Compound, Symmetry, System, Method, Remark, Result, expt.
KBiO₃, "R-3, no. 148", (0001) slab, r²SCAN, -, E_surf 0.3 J/m^2, -
Ti₄Co₉Al₃, "P4/mmm, no. 123", H in an interstitial position (Hᵢ), r²SCAN, -, H binding energy (one added atom) 0.06 eV; lattice volume expansion due to a single hydrogen interstitial 2.2 Å3; change in total magnetic moment of the cell on adding one H atom -0.38 μ_B; net moment loss −ΔM on addition of one H atom 0.38 μ_B, -
MgTa₂O₆, "P321, no. 150", -, HSE06, -, calculated minimum direct band gap 5.22 eV; calculated band gap including spin-orbit coupling 5.17 eV; crystal density 7.72 g/cm^3; energy relative to competing phases 33 meV/atom, MgTa2O6 (P42/mnm): band gap 4.28 eV (absorption edge in optical transmission)
CaGaAlSiN4, P31, (11-22) surface, r²SCAN, may be polar, E_surf 2.2 J/m^2, -
TiSi₂N₄, "P-3m1, no. 164", neutral N vacancy (V_N), r²SCAN, -, change in net spin moment caused by a single vacancy 0.00 μ_B, -
Ni₈Cu₃ZnGa₂Ge₅, "Amm2, no. 38", slab: large, r²SCAN, −0.77 eV on another face, r²SCAN adsorption energy difference ΔE_H − ΔE_CH₃ -1.26 eV, -
ScClF₂, "P4/mmm, no. 123", -, HSE06+D3, -, net magnetic moment μ 0.0 Bohr magnetons per atom, -
NdTaO4, C2/c, -, r²SCAN, -, crystal density 8.11 g/cm^3; energy relative to competing phases -64 meV/atom, -
CaCdPd2Sn4O12, Pmmm, (011) surface, r2SCAN+rVV10, may be polar, E_surf 1.6 J/m^2, -
TaRu2, P-3m1, -, r²SCAN, -, average volume per atom 15 Å³ per atom, -
AgCuSb₂S₄, "P2₁/m, no. 11", -, r2SCAN+D4, -, net magnetic moment μ 0.0 Bohr magnetons per atom, -
FeNiP₆, "C2/m, no. 12", -, r²SCAN, -, average volume per atom 14 Å³ per atom, -
ordered Dy₂Te₀.₅Se₂.₅, "Fdd2, no. 43", Mg-on-Dy substitution (Mg_Dy), "r2SCAN+rVV10, against HSE06's band edges", 4f levels left out, "magnesium acceptor ionization energy 0.39 eV; deepest defect transition level, from the nearer of the VBM and CBM 0.39 eV", -
Ti₃C, "P-6m2, no. 187", (0001) slab, r²SCAN, -, E_surf 1.6 J/m^2, -
HfMnAs2, P3m1, -, r²SCAN, -, average volume per atom 22 Å³ per atom, -
LiY9C6, P-31m, -, r²SCAN, -, modulus of rigidity 23 GPa; Young's modulus 59 GPa, -